Co2F6Pb [No. 162] by PBEsol → largest on-site spin moment 2.667 Bohr magnetons
BaAl2ZrO6 [P21/c] by MACE-MPA-0 (machine-learned potential) → formation energy per atom -3.15 eV per atom
Ag2CrPt9 [No. 123], spin-unpolarized by LDA → DOS near E_F (about ±0.4 eV) 1.164 states/eV per atom
MgO6V2 [No. 12] by PBEsol → formation energy per atom -2.53 eV per atom [measured: formation enthalpy -2200 kJ/mol (298 K, Kubaschewski's thermochemical tables)]
Ba2Fe2O7 [No. 227] by r2SCAN → mean atomic volume 13.2 Å^3/atom
trirutile CuO6Ta2, uniaxial strain ε = -3% along [110] by r2SCAN → average lateral strain 1.046 %
Pt2Ta3 [No. 139] by AM05 (remark: doubtful: it includes the strain energy of another functional's geometry) → formation energy per atom -0.47 eV per atom
bismuthinite (Bi2S3) by PET-MAD-S 1.6+D3(BJ) (machine-learned potential) → mean atomic volume 25.0 Å^3/atom [measured: volume 25.36 Å³/atom (diffraction)]